Computed values

When antifluorite PbMg2 is calculated with PW91, the volume is 28 Å3/atom. In the lab, it shows a volume of 26.62 Å³/atom (diffraction). When NbLi2SbO6 in R3 is calculated with SevenNet-l3i5 (machine-learned potential), the volume is 12 Å3/atom. When CuPt-ordered InP0.5As0.5 in R3m is calculated with DFT-r2SCAN, the volume is 27 Å3/atom. We ran DFT (LDA) on alpha-Cr and found that its volume is 11 Å3/atom. Experiment gives it a volume of 11.99 Å³/atom (diffraction). When VCoO4 in Cmmm is calculated with SevenNet-0 (machine-learned potential), the volume is 10 Å3/atom. When VNbTi2Si4 in Pmmm is calculated with DFT-PBE, the volume is 15 Å3/atom. We ran PET-OMAD-S (machine-learned potential) on TaNb2ZrSi8 in C222 (biaxial ε∥ = +1.2%, (001) plane) and found that its volume is 15 Å3/atom. We ran PET-MAD-S 1.6 (machine-learned potential) on Ta in Im-3m (at 6 GPa) and found that its volume is 17 Å3/atom. In the lab, Ta (Im-3m) at ambient pressure shows a volume of 18.01 Å³/atom (diffraction). We ran DFT-PBEsol on Sn2Ir in Fm-3m and found that its volume is 21 Å3/atom. Experimentally, it has a volume of 21.22 Å³/atom (diffraction). When Mn2Pr3Sb3O14 in R-3m is calculated with PBE+U, the volume is 14 Å3/atom. When AlB2N3 in P3m1 is calculated with rev-vdW-DF2, the volume is 9 Å3/atom. We ran DFT-PBEsol on cubic FeBaO3 (AFM, alternating (110) planes) and found that its volume is 12 Å3/atom. Experimentally, FeBaO3 (R3m) has a volume of 13.08 Å³/atom (293 K, diffraction). We ran SevenNet-0 (machine-learned potential) on ScYSi2O7 in C2/c (C2 ordering, 33% unlike pairs) and found that its volume is 13 Å3/atom. When InBPAs in R3m is calculated with DFT-PBEsol, the volume is 18 Å3/atom. We ran MEAM (force field) on B2 NiTi (external pressure of 7.5 GPa) and found that its volume is 13 Å3/atom. In experiments on NiTi (P21/m) at ambient pressure, the volume is 13.68 Å³/atom (diffraction). When CuAu-I-type MnPd is calculated with DFT-r2SCAN (remark: not the ground state), the volume is 15 Å3/atom. Experiment gives it a volume of 14.84 Å³/atom (diffraction). We ran DFT (LDA) on WCrGe2Si2 in Amm2 and found that its volume is 13 Å3/atom. We ran DFT (LDA) on Ti7Hf2 in Amm2 (+2% [100] uniaxial strain) and found that its volume is 17 Å3/atom. We ran DFT-PBEsol on Ti2SnBa3O9 in Cmmm and found that its volume is 13 Å3/atom. We ran PET-OMat-S (machine-learned potential) on TaScC2 in P63/mmc (biaxial ε∥ = -1%, (11-20) plane) and found that its volume is 12 Å3/atom. We ran DFT (LDA) on GaIn2ScO6 in R3 (biaxial ε∥ = -2%, (0001) plane) and found that its volume is 11 Å3/atom. We ran PET-OMAD-S (machine-learned potential) on In4Ga2NSb5 in P3m1 and found that its volume is 29 Å3/atom. When B4 MgS (biaxial ε∥ = +0.8%, (0001) plane) is calculated with DFT-PBEsol, the volume is 23 Å3/atom. Experiment gives unstrained MgS (Fm-3m) a volume of 17.61 Å³/atom (diffraction). When fcc Pd is calculated with DFT (LDA), the volume is 14 Å3/atom. Experiment gives it a volume of 14.75 Å³/atom (diffraction).